B₂CPd₂Y (101) [I4/mmm], Pd termination above B by r2SCAN -> work function 4.56 eV
NbNiTe5 [Cmcm], (021) surface, ending in Te over NbTe by r²SCAN+rVV10 -> work function 5.04 eV
Au₄Ca₂LaSr (011̄2) [R3̄m], a half-occupied layer of Ca termination above 2 Au by r2SCAN -> work function 2.76 eV
InNb₃S₆ (0001) [P6₃/mcm], a half-occupied layer of In termination above 3 S by r2SCAN -> work function 4.70 eV
YRu3Si2 [P6/mmm], (0001) surface, ending in half a plane of YSi2 over 3 Ru by r2SCAN -> work function 4.13 eV
B2 AlRh (100) [Pm3̄m], a half-occupied layer of Rh termination above Al by r2SCAN -> work function 4.00 eV
AlCV₂ MAX phase (101̄0) [P6₃/mmc], Al (out of V₂Al) termination above 2 V (out of V₂Al) and 2 C by r2SCAN -> work function 4.31 eV
MoSi2-type PdZr₂ (001) [I4/mmm], a half-occupied layer of Pd termination above Zr by r2SCAN -> work function 4.27 eV
GaIrO4 [I41md], (110) surface, ending in 2 O over GaIr by r2SCAN -> work function 6.85 eV
C14 TiZn₂ (101̄1), a half-occupied layer of Ti termination above TiZn by r2SCAN -> work function 4.00 eV
6R-Se₂Ta (0001) [R3m], Se termination above Ta, Se and Se by r²SCAN+rVV10 -> work function 5.48 eV [experiment: Se2Ta (P63/mmc): work function = 5.5 eV (film, 4 layers, in-situ ultraviolet photoemission)]
C₄Nb₅Ta (001) [C2/m], a half-occupied layer of Nb termination above Nb and C by r2SCAN -> work function 3.27 eV
Ge₃SrZn₄ (100) [P4/mmm], Zn₂Ge₂ termination above SrZn₂Ge by r2SCAN -> work function 4.63 eV
PtYZn (100) [Pnma], Y termination above Zn by r2SCAN -> work function 2.92 eV
CCa₂Fe₂Si₂ (100) [C2/m], Si termination above Fe by r2SCAN -> work function 4.67 eV
ScMn2 [Cmcm], (001) surface, ending in Sc over 3 Mn by r2SCAN -> work function 2.69 eV